[DFT (PBE)] α-hafnium metal, +0.75% equibiaxial strain in (10-10): atomic volume = 22.8 Å³ per atom; vs measured: unstrained Hf (P63/mmc): volume 22.38 Å³/atom (diffraction)
[DFT (PBE)] trigonal Mo2SeTe3 (P3m1), +0.75% equibiaxial strain in (0001): calculated electronic band gap = 0.42 eV
[PET-OMat-S (machine-learned potential)] rhombohedral MoRh (R-3m): atomic volume = 14.8 Å³ per atom
[GFN1-xTB (tight binding)] trigonal Si3Ge2Sn (P3m1), +1.2% equibiaxial strain in (0001): atomic volume = 24.6 Å³ per atom